Q: What does MACE-MPA-0+D3(BJ) (machine-learned potential) give for orthorhombic BaPbZr<sub>2</sub>O<sub>6</sub> in Amm2 (remark: without LO-TO splitting)?
A: The highest Γ-point phonon frequency is 722 1/cm.

Task: estimate the SevenNet-0 (machine-learned potential) result for trigonal MgZnO<sub>2</sub> in P3m1 (remark: without LO-TO splitting).
Answer: highest Γ-point phonon frequency 576 1/cm

Task: estimate the PBE result for B2 RuAl in Pm-3m (6 GPa) (remark: without LO-TO splitting).
Answer: highest Γ-point phonon frequency 326 1/cm

Task: estimate the PBEsol result for rhombohedral Li<sub>2</sub>SbVO<sub>6</sub> in R-3 (remark: without LO-TO splitting).
Answer: highest Γ-point phonon frequency 797 1/cm

In experiments on unstrained SrF2 (fluorite, Fm-3m), the highest zone-centre phonon is 383 cm⁻¹ (300 K).
Task: estimate the PBEsol result for cubic SrF<sub>2</sub> (biaxially strained by +0.5% in the (110) plane) (remark: without LO-TO splitting).
Answer: highest Γ-point phonon frequency 283 1/cm

Task: estimate the PET-OMAD-S (machine-learned potential) result for rhombohedral TiVMoC<sub>2</sub> in R3m (remark: without LO-TO splitting).
Answer: highest Γ-point phonon frequency 695 1/cm

Task: estimate the PET-OMat-S (machine-learned potential) result for IrSi in Pm-3m (remark: without LO-TO splitting).
Answer: highest Γ-point phonon frequency 158 1/cm

Q: What does PBEsol give for rock salt HfC in Fm-3m (remark: without LO-TO splitting)?
A: The highest Γ-point phonon frequency is 451 1/cm.

Task: estimate the PET-OMat-S (machine-learned potential) result for MnWSb2 in P-3m1 (remark: without LO-TO splitting).
Answer: highest Γ-point phonon frequency 183 1/cm

Q: What does rev-vdW-DF2 give for tetragonal Al<sub>2</sub>PSb in P-4m2 (uniaxial [100] strain of -2.4%) (remark: without LO-TO splitting)?
A: The highest Γ-point phonon frequency is 387 1/cm.

Q: What does PET-OMat-S (machine-learned potential) give for fluorite-type AuAl<sub>2</sub> (uniaxial [001] strain of -0.8%) (remark: without LO-TO splitting)?
A: The highest Γ-point phonon frequency is 239 1/cm.

Task: estimate the PBE result for hexagonal WN in P6<sub>3</sub>/mmc (remark: without LO-TO splitting).
Answer: highest Γ-point phonon frequency 586 1/cm

In the lab, SiC (3C (zinc blende), F-43m) at ambient pressure shows a highest zone-centre phonon of 797.5 cm⁻¹ (292 K, FTIR reflectance).
Q: What does PBE give for 3C-SiC in F-43m (10 GPa) (remark: without LO-TO splitting)?
A: The highest Γ-point phonon frequency is 816 1/cm.

Task: estimate the PET-OMat-S+D3(BJ) (machine-learned potential) result for rhombohedral CdCl<sub>2</sub> in R-3m (biaxially strained by +1.5% in the (0001) plane) (remark: without LO-TO splitting).
Answer: highest Γ-point phonon frequency 219 1/cm

Task: estimate the PBE result for Na3As-type Rb3As in P63/mmc (-2% biaxial strain in the (0001) plane) (remark: without LO-TO splitting).
Answer: highest Γ-point phonon frequency 102 1/cm

Q: What does CHGNet 0.3.0+D3(BJ) (machine-learned potential) give for CdZnTe2 in P3m1 (remark: without LO-TO splitting)?
A: The highest Γ-point phonon frequency is 155 1/cm.

Task: estimate the Stillinger-Weber (force field) result for a free-standing 2D crystal of WMoS<sub>4</sub> (in-plane uniaxial ε = +3%, ⊥ shortest lattice translation, other dimensions kept constant) (remark: without LO-TO splitting).
Answer: highest Γ-point phonon frequency 498 1/cm

Task: estimate the revPBE result for trigonal In<sub>2</sub>AlSbAs<sub>2</sub> in P3m1 (remark: without LO-TO splitting).
Answer: highest Γ-point phonon frequency 331 1/cm

Task: estimate the PBE result for Ge2Si in Fm-3m (remark: without LO-TO splitting).
Answer: highest Γ-point phonon frequency 215 1/cm

Experimentally, TiO2 (P42/mnm) has a highest zone-centre phonon of 826 cm⁻¹ (rutile, B2g, highest Raman-active mode).
Task: estimate the PBEsol result for rutile TiO<sub>2</sub> (remark: without LO-TO splitting).
Answer: highest Γ-point phonon frequency 794 1/cm

Q: What does PBE+D3(BJ) give for hexagonal SnMoS<sub>4</sub> in P-6m2 ((0001) biaxial strain, ε<sub>∥</sub> = +1.5%, ε<sub>⊥</sub> = 0) (remark: without LO-TO splitting)?
A: The highest Γ-point phonon frequency is 411 1/cm.

Q: What does PBEsol give for CaF2-type NiSi<sub>2</sub> (+3.6% strain along [001], no Poisson relaxation) (remark: without LO-TO splitting)?
A: The highest Γ-point phonon frequency is 319 1/cm.

Task: estimate the LAK result for tetragonal NbBi in I4<sub>1</sub>md (remark: without LO-TO splitting).
Answer: highest Γ-point phonon frequency 186 1/cm

Q: What does PBEsol give for tetragonal NiCuAl<sub>2</sub> in P4/mmm (uniaxial [001] strain of +3%) (remark: without LO-TO splitting)?
A: The highest Γ-point phonon frequency is 336 1/cm.

Q: What does MACE-MPA-0 (machine-learned potential) give for monoclinic TiNiSi<sub>4</sub> in P2/c (remark: without LO-TO splitting)?
A: The highest Γ-point phonon frequency is 403 1/cm.

Q: What does PBE give for tetragonal CoAl<sub>2</sub> in I4/mmm (remark: without LO-TO splitting)?
A: The highest Γ-point phonon frequency is 453 1/cm.

Task: estimate the PW91 result for CsCl-type IrGa in Pm-3m (remark: without LO-TO splitting).
Answer: highest Γ-point phonon frequency 169 1/cm

Q: What does PET-OMat-S (machine-learned potential) give for a free-standing 2D crystal of CoBr<sub>2</sub> (remark: not the ground state; doubtful; without LO-TO splitting)?
A: The highest Γ-point phonon frequency is 227 1/cm.

Q: What does LDA give for YZn3PAs2 in P-6m2 (remark: without LO-TO splitting)?
A: The highest Γ-point phonon frequency is 393 1/cm.

Q: What does LDA give for AgBiPI in R3m (remark: without LO-TO splitting)?
A: The highest Γ-point phonon frequency is 253 1/cm.

Measurements on Si0.5Ge0.5 (diamond-type random alloy, Fd-3m) find a highest zone-centre phonon of 490 cm⁻¹ (film, 300 K, Raman scattering).
Task: estimate the MACE-MPA-0 (machine-learned potential) result for SiGe in Ama2 (remark: without LO-TO splitting).
Answer: highest Γ-point phonon frequency 396 1/cm

Q: What does PET-OMat-S (machine-learned potential) give for cubic YNbFe<sub>4</sub> in F-43m (remark: without LO-TO splitting)?
A: The highest Γ-point phonon frequency is 316 1/cm.